Computed values

crystal	space group	system	measured	method	result
antiperovskite Co3SnC	-	biaxial ε∥ = +2.4%, (001) plane	-	DFT-PBE	D_calc 8.728 g cm⁻³; mean NN distance 2.088 angstrom; shortest Co–X distance (X in the first shell) 1.889 angstrom; longest Co–neighbour distance in the first coordination sphere 1.967 angstrom; out-of-plane strain ε⊥ for the (001) orientation -1.654 %
potassium tetrafluorocuprate(II)	P21/c	-	K2CuF4 (I4/mmm): density 3.29 g/cm³	DFT-r2SCAN	D_calc 3.232 g cm⁻³; mean NN distance 2.099 angstrom; b 9.963 angstrom; lattice parameter c 6.265 angstrom; average of the 7 shortest interatomic distances from the K site 2.662 angstrom
KO	P-62m	-	KO (Cmce): density 2.4 g/cm³	DFT-PBE	D_calc 2.417 g cm⁻³; mean NN distance 2.109 angstrom; lattice parameter a 7.143 angstrom; lattice parameter c 5.141 angstrom; average of the 6 shortest interatomic distances from the K site 2.763 angstrom
TaTiCN	P3m1	-	-	DFT-PBE	D_calc 9.663 g cm⁻³; mean NN distance 2.212 angstrom; lattice parameter a 3.061 angstrom; lattice parameter c 5.395 angstrom; average of the 6 shortest interatomic distances from the Ti site 2.207 angstrom
Ga3Al5N8	P3m1	P3m1 atomic arrangement with 12% mixed pairs	-	DFT-PBEsol	D_calc 4.383 g cm⁻³; mean NN distance 1.908 angstrom; lattice parameter a 3.139 angstrom; lattice parameter c 20.25 angstrom
NaBiS2	Fdd2	-	-	DFT-PBE	D_calc 5.011 g cm⁻³; mean NN distance 2.732 angstrom; lattice parameter a 8.135 angstrom; b 11.82 angstrom; lattice parameter c 8.162 angstrom; shortest Bi nearest-neighbor distance 2.684 angstrom
Mg5S3Te2	R3m	-	-	DFT-PBE	D_calc 2.881 g cm⁻³; mean NN distance 2.533 angstrom; lattice parameter a 4.242 angstrom; lattice parameter c 52.46 angstrom; average of the 4 shortest interatomic distances from the Mg site 2.614 angstrom
LaAlSc2O6	P-3m1	-	-	DFT-r2SCAN	D_calc 4.447 g cm⁻³; mean NN distance 2.097 angstrom; lattice parameter a 3.494 angstrom; lattice parameter c 12.42 angstrom; average of the 6 shortest interatomic distances from the Al site 2.169 angstrom
YLF	R-3m	-	LiYF4 (scheelite, I41/a): density 3.99 g/cm³	DFT-PBE	D_calc 3.597 g cm⁻³; mean NN distance 2.252 angstrom; lattice parameter a 3.914 angstrom; lattice parameter c 17.94 angstrom; average of the 8 shortest interatomic distances from the Li site 2.414 angstrom
Sn2ZrS6	P-3m1	-	-	r²SCAN+D3(BJ)	D_calc 4.209 g cm⁻³; mean NN distance 2.567 angstrom; lattice parameter a 3.662 angstrom; average of the 6 shortest interatomic distances from the Sn site 2.570 angstrom
Ti2VCu3	P3m1	-	-	DFT (LDA)	D_calc 7.348 g cm⁻³; mean NN distance 2.553 angstrom; lattice parameter a 2.572 angstrom; lattice parameter c 13.31 angstrom; average of the 12 shortest interatomic distances from the V site 2.638 angstrom
AlAsO4	P3121	-	density 3.25 g/cm³, a = 5.022, c = 11.215 Å (α-quartz structure, 173 K, diffraction)	DFT-PBEsol	D_calc 3.327 g cm⁻³; mean NN distance 1.715 angstrom; lattice parameter a 5.032 angstrom; lattice parameter c 11.33 angstrom; average of the 4 shortest interatomic distances from the Al site 1.762 angstrom
hafnium germanate	Pmn21	-	-	DFT-PBEsol	D_calc 8.015 g cm⁻³; mean NN distance 1.940 angstrom; lattice parameter a 3.069 angstrom; b 9.252 angstrom; lattice parameter c 4.598 angstrom; average of the 6 shortest interatomic distances from the Hf site 2.056 angstrom
rock-salt zinc oxide	-	-	density 6.91 g/cm³ (rock salt), a = 4.275 Å (rocksalt, high-pressure phase, X-ray diffraction)	PBE+D3(BJ)	D_calc 6.845 g cm⁻³; mean NN distance 2.145 angstrom; lattice parameter a 4.290 angstrom; average of the 2 shortest interatomic distances from the Zn site 2.145 angstrom
half-Heusler yttrium platinum antimonide	-	biaxial ε∥ = -1%, (001) plane	-	DFT-PBEsol	D_calc 9.790 g cm⁻³; mean NN distance 2.817 angstrom; shortest Sb–X distance (X in the first shell) 2.817 angstrom; longest Sb–neighbour distance in the first coordination sphere 2.817 angstrom; out-of-plane strain ε⊥ for the (001) orientation 0.869 %
EuCo2As2	I4/mmm	-	a = 3.91, c = 11.306 Å (single crystal, 295 K, single-crystal XRD)	DFT-PBE	D_calc 8.231 g cm⁻³; mean NN distance 2.505 angstrom; lattice parameter a 4.022 angstrom; lattice parameter c 10.47 angstrom; average of the 4 shortest interatomic distances from the Co site 2.335 angstrom